At the DFT-HSE06 level, silver antimony sulfide (AgSbS2) in Cc, No. 9 shows a calculated band gap of 0.9 eV. When it is measured, the band gap is 1.72 eV (miargyrite, monoclinic, powder, diffuse reflectance spectroscopy).
At the DFT-HSE06 level, Tl2LuInSe4 in I-42m, No. 121 shows a calculated band gap of 1.4 eV.
According to DFT-HSE06, CaCl2 in Pbcn has a calculated band gap of 7.2 eV. Experimentally, CaCl2 (Pnnm) has a band gap of 10.5 eV (single crystal, XPS and quantum yield).
According to an optimally tuned hybrid with spin-orbit coupling, Rb2SnAs2 in Ibam, No. 72 has a calculated band gap of 1.9 eV.
At the DFT-r2SCAN level, Th2TcN3 in Immm, No. 71 shows a calculated band gap of 0.0 eV.
At the DD-r²SCANH with spin-orbit coupling level, potassium hexafluorotantalate (KTaF6) in Cmme, No. 67 shows a calculated band gap of 11.4 eV.
At the r²SCAN+rVV10 level, Na2CrCl4 in P2_1/c, No. 14 shows a calculated band gap of 1.4 eV.
At the HSEsol level, CsTlLu2Se4 in P2/m, No. 10 shows a calculated band gap of 2.1 eV.
At the DFT-r2SCAN level, LiVO2 in C2/m, No. 12 shows a calculated band gap of 0.5 eV.
According to r²SCAN+rVV10, copper chromium selenophosphate (CuCrP2Se6) in C2, No. 5 has a calculated band gap of 0.6 eV.
At the DFT-HSE06 level, Sr2TeS in R-3m, No. 166 shows a calculated band gap of 2.5 eV.
According to r²SCAN+U, Fe3Cr2O6 in P-1, No. 2 has a calculated band gap of 2.3 eV.
At the DFT-HSE06 level, Cs2NbBr6 in I4/mmm, No. 139 shows a calculated band gap of 1.4 eV.
At the DFT-r2SCAN level, PbAlB2O5F in Cm, No. 8 shows a calculated band gap of 3.1 eV.
At the HSEsol level, MgCd2TeO6 in R3, No. 146 shows a calculated band gap of 3.4 eV.
At the DFT-r2SCAN level, RhBeAl in Pnma, No. 62 shows a calculated band gap of 0.0 eV.